First-principles data

wurtzite ZnTe (P63mc), (11-20) surface, 4.4 Å film by HSE06@PBE => computed direct gap Eg,dir 3.460 eV [experimental value: ZnTe (P63mc): optical gap 3.13 eV (nanostructure, 1.5 nm, (11-20) face, UV-Vis absorption)]
orthorhombic germanium(II) sulfide (Pnma) by PBE0@PBE => computed direct gap Eg,dir 2.518 eV [experimental value: smallest direct gap 1.6 eV (single crystal, room-temperature absorption)]
Y2Si3N4O3 (P-421m), (100) surface, 3.8 Å film by DFT-r2SCAN => computed direct gap Eg,dir 3.165 eV
ordered Sn₀.₅Si₀.₅O₂ (P4̄2₁m), (100) surface, 6.8 Å film by DFT-r2SCAN => computed direct gap Eg,dir 2.845 eV
CdI2-type stannic selenide by HSE06@PBE => computed direct gap Eg,dir 1.465 eV [experimental value: smallest direct gap 1.62 eV (optical measurement)]
Sc₂Te₃ (scandium sesquitelluride) (R3̄m), two-dimensional (2D) nanosheet, 3 layers by DFT-HSE06 => computed direct gap Eg,dir 1.828 eV
rhombohedral boron nitride, two-dimensional (2D) nanosheet, 1 layer by HSE06@PBE => computed direct gap Eg,dir 6.170 eV [experimental value: BN (hexagonal (layered), P63/mmc): smallest direct gap 6.42 eV (film, 300 K, photocurrent excitation spectroscopy)]
matlockite-type BaFCl, (100) surface, 8.9 Å film by HSE06@PBE => computed direct gap Eg,dir 6.362 eV
ordered Ga₀.₅Al₀.₅N (P4/mmm), (110) surface, 10.4 Å film by HSE06@PBE => computed direct gap Eg,dir 2.559 eV
CuTaS3 (Pnma), (001) surface, 11.7 Å film by DFT-HSE06 => computed direct gap Eg,dir 1.210 eV [experimental value: bulk CuTaS3 (Pnma): band gap 1.24 eV (photoluminescence)]
MgZn2SeTe2 (Imm2) by HSE06@PBE => computed direct gap Eg,dir 2.078 eV
ordered GaP₀.₅As₀.₅ (P3m1) by LDA+SOC => computed direct gap Eg,dir 0.689 eV [experimental value: GaP0.5As0.5 (alloy, F-43m): smallest direct gap 2.04 eV (polycrystal, 1e+17 carriers per cm³, 300 K, electroreflectance)]
BeCd₄Se₂Te₃ (Cm) by LAK => computed direct gap Eg,dir 1.319 eV
rhombohedral diantimony triselenide (R3̄m), two-dimensional (2D) nanosheet, 2 layers by DFT-HSE06 => computed direct gap Eg,dir 0.682 eV [experimental value: bulk Sb2Se3 (phase not stated): smallest direct gap 1.17 eV (polycrystal, stoichiometric)]
InAlN2 (P3m1), (11-20) surface, 5.0 Å film by DFT-r2SCAN => computed direct gap Eg,dir 0.975 eV [experimental value: Al0.5In0.5N (alloy, wurtzite, P63mc): optical gap 2.56 eV (film, sputtered on sapphire, degenerate n-type 10^20-10^21 cm-3, Burstein-Moss shifted)]
SnSSe (C2/m), two-dimensional (2D) nanosheet, 2 layers by PBE0@PBE => computed direct gap Eg,dir 2.538 eV
YAlO₃ (yttrium monoaluminate), (112̄0) slab, about 8 Å thick (on the ordered crystal's own axes) by HSE06@PBE => computed direct gap Eg,dir 5.662 eV
monoclinic aluminum orthoniobate (C2/m) by HSE06@PBE => computed direct gap Eg,dir 5.821 eV
α-quartz GeO2 (P3221), (0001) surface, 9.6 Å film by HSE06@PBE => computed direct gap Eg,dir 5.147 eV [experimental value: bulk GeO2 (hexagonal, quartz type, P3121): band gap 6.6 eV]
beta-Ga2O3 (C2/m), (100) surface, 17.7 Å film by HSE06@PBE => computed direct gap Eg,dir 4.207 eV [experimental value: bulk Ga2O3 (β, C2/m): smallest direct gap 4.9 eV (ARPES)]
β-GaAlO₃, (110) surface, 5.8 Å film by DFT-PBE => computed direct gap Eg,dir 3.178 eV [experimental value: GaAlO3 (alloy, R-3c): band gap 6.45 eV (film, XPS energy-loss onset)]
MgBrI (P3m1), two-dimensional (2D) nanosheet, 1 layer by HSE06@PBE => computed direct gap Eg,dir 4.496 eV
SnSi3 (R3m) by HSE06@PBE => computed direct gap Eg,dir 0.810 eV
zincblende zinc monoselenide (F4̄3m), (110) surface, 12.2 Å film by DFT-HSE06 => computed direct gap Eg,dir 2.691 eV [experimental value: bulk ZnSe (zincblende, F-43m): band gap 2.82 eV (direct)]